| crystal | symmetry | case | theory | remark | result | expt. |
|---|---|---|---|---|---|---|
| Ba3MgP2O | P4/mmm | - | PBEsol+U | - | harmonic mean of the directional hole effective masses 0.344 m₀ | - |
| In2SeS | - | sheet | r2SCAN+D3(BJ) | - | theoretical lowest direct band-gap energy E_dir 2.253 eV | - |
| C (carbon) | - | free-standing 2D crystal, ε_biax = -1.5% in plane | PBEsol | doubtful | WF 4.18 eV | - |
| BaSn3O4 | - | free-standing 2D crystal | vdW-DF-cx | doubtful | ionization potential (IP) 4.99 eV | - |
| TaPt3S6Se2 | P2/m | - | PBE+D3(BJ) | - | ΔH_f -0.54 eV atom⁻¹ | - |
| GaAl2 | P-3m1 | under biaxial strain of -2.4% in the (0001) plane | LDA | doubtful: the k-mesh, or the interpolation on it, may be too coarse | lowest q = 0 optical phonon frequency ν_opt (minus sign if imaginary) 53.04 1/cm | - |
| Mg2AsF | R3m | - | LDA | - | effective mass of electrons 0.12 m₀ | - |
| Li2MgMn3O8 | R-3m | - | rSCAN | - | maximum site-projected spin moment 2.882 Bohr magnetons | Li2MgMn3O8 (cation-ordered cubic spinel, P4332): ordered moment 3 μB (powder, for Mn, 1.8 K, SQUID magnetisation isotherm up to 7 T) |
| Ru2Co2PtAl5 | P4mm | +2.4% uniaxial strain along [001], other dimensions held | MACE-MPA-0 (machine-learned potential) | - | strain energy 6.725 meV per atom; uniaxial stress (tension positive) 6.568 GPa | - |
| ordered Al0.5In0.5N | R-3m | - | GW (G0W0 from PBEsol) | - | theoretical lowest direct band-gap energy E_dir 3.262 eV | Al0.5In0.5N (alloy, wurtzite, P63mc): optical gap 2.56 eV (film, sputtered on sapphire, degenerate n-type 10^20-10^21 cm-3, Burstein-Moss shifted) |
| halite (common salt) | - | - | PBE | - | effective mass of electrons 0.40 m₀ | - |
| SnS (stannous sulfide) | P-6m2 | - | r²SCAN | - | density of states within about 0.2 eV of the Fermi energy 0.200 states/eV per atom; mean Fermi velocity ⟨v_F⟩ 7.399 10⁵ m/s | - |
| Ti2SiGe | Pmmm | - | PET-MAD-S 1.6 (machine-learned potential) | - | mean atomic volume 15.2 A^3/atom | - |
| KYScTaO6 | P4mm | - | LAK | - | theoretical lowest direct band-gap energy E_dir 3.153 eV | - |
| ZrSiCSn | P3m1 | constrained to the PbSiCSn lattice | LDA | - | density of states within about 0.4 eV of the Fermi energy 0.569 states/eV per atom | - |
| MnP-type PtGe | Pnma | +2.25% biaxial strain in the (001) plane, other dimensions held | rSCAN | - | density of states within about 0.2 eV of the Fermi energy 0.238 states/eV per atom | - |
| Rb5AuSb2 | R-3m | - | PBE | - | mean atomic volume 42.5 A^3/atom | - |
| Zn6SSe5 | P3m1 | - | LDA | - | harmonic mean of the directional hole effective masses 0.300 m₀ | - |
| Si2GeN4 | P1 | uniaxial strain ε = +1% along [010] | PBEsol | - | longest N bond length in the first coordination shell 1.865 Å; average lateral strain -0.251 % | - |
| brannerite-type MnV2O6 | C2/m | -1% biaxial strain in the (010) plane | PBEsol | - | maximum site-projected spin moment 4.110 Bohr magnetons; strain energy 1.190 meV per atom; average in-plane stress (σ_xx + σ_yy)/2 (tensile > 0) -1.541 GPa | - |
| PbGe9 | R3m | - | PBE | doubtful: it includes the strain energy of another functional's geometry | ΔH_f 0.11 eV atom⁻¹ | - |
| Sc2AlN3 | I4/mmm | - | LDA | - | ΔH_f -2.05 eV atom⁻¹ | - |
| Nb2O5 (diniobium pentoxide) | Pmm2 | under biaxial strain of +1.6% in the (010) plane | PBE | - | theoretical lowest direct band-gap energy E_dir 2.010 eV | unstrained Nb2O5 (orthorhombic T-phase, Pbam): band gap 3.42 eV (powder, UV-vis spectroscopy) |
| BaAg2S2 | P-3m1 | - | r²SCAN | - | C33 96.36 GPa; C44 13.65 GPa; Poisson's ratio (Voigt–Reuss–Hill average) 0.339; longitudinal sound speed in the polycrystalline material 3.812 km/s; S-wave velocity of the polycrystalline material 1.880 km/s; Θ_D (elastic) 217.0 K | - |
| MgLiSn | F-43m | - | PET-OMat-S (machine-learned potential) | - | longitudinal sound speed in the polycrystalline material 3.954 km/s; S-wave velocity of the polycrystalline material 1.782 km/s; Θ_D (elastic) 213.9 K | - |
| MoAl12 | Im-3 | -3% strain along the [111] axis, no transverse cell relaxation | PBEsol | - | density of states within about 0.4 eV of the Fermi energy 0.309 states/eV per atom; strain energy 7.787 meV per atom; uniaxial stress (tension positive) -5.124 GPa | - |
| Ti3TaCo8 | R3m | - | EAM (force field) | - | compression modulus 169 GPa | - |
| MgCd2O3 | P3m1 | P = 16 GPa | PBEsol | - | a 3.242 Å; c lattice constant 8.573 Å; mass per unit volume 6.324 g/cm^3; avg. NN distance r_NN 1.992 Å; average distance from the Cd site to its 4 nearest neighbors 2.109 Å | - |
| HfVTi2O8 | Cmm2 | +1% equibiaxial strain in (100), other strain components zero | LAK | - | net magnetic moment μ 0.08 μB/atom | - |
| LuSe (lutetium monoselenide) | P63/mmc | - | PBEsol | - | mean atomic volume 21.7 A^3/atom | LuSe (Fm-3m): volume 21.67 Å³/atom (diffraction) |
| WTiO4 | Cmmm | - | PET-OMAD-S (machine-learned potential) | - | mean atomic volume 10.7 A^3/atom | - |
| Li4Sb3Br3 | Cm | - | PBEsol | - | mean atomic volume 27.8 A^3/atom | - |